{"compound": "tetragonal CdZn3Te4", "space_group": "P-4m2", "system": "-0.8% biaxial strain in the (001) plane", "method": "DFT (PBEsol)", "remark": "doubtful", "one-third of the trace of the high-frequency dielectric tensor": 9.090, "orientationally averaged refractive index in the long-wavelength limit": 3.015}
{"compound": "Co2ZnSi2", "space_group": "P4/mbm", "method": "MACE-MPA-0 (machine-learned potential)", "remark": "doubtful: the cell is unstable against strain in DFT", "C11 [GPa]": -148.6, "C12 [GPa]": 570.6, "C13 [GPa]": 111.4, "C33 [GPa]": 415.1, "C44 [GPa]": 62.90}
{"compound": "Sr2HfS4", "space_group": "Pbam", "method": "DFT (PBEsol)", "remark": "doubtful", "one-third of the trace of the high-frequency dielectric tensor": 6.268, "orientationally averaged refractive index in the long-wavelength limit": 2.504}
{"compound": "monoclinic SiAs", "method": "HSE06+D3(BJ)", "calculated lowest direct band-gap energy E_dir [eV]": 1.260, "experiment": "band gap 1.45 eV (powder, diffuse reflectance)"}